Simulation summary

According to r²SCANh, open-framework Si (Si24) (space group Cmcm) (-0.8% uniaxial strain along [001]) has a computed minimum vertical band gap of 1.204 eV. As measured, unstrained Si (Cmcm) has a smallest direct gap of 1.39 eV (powder, optical absorption edge).
At the LDA level, Ca3MgMo4O16 (space group C2) shows a computed minimum vertical band gap of 2.697 eV.